First-principles data

[r²SCAN] trirutile zinc antimonate: volume per atom = 11 Å3/atom [observed: volume 11.19 Å³/atom (diffraction)]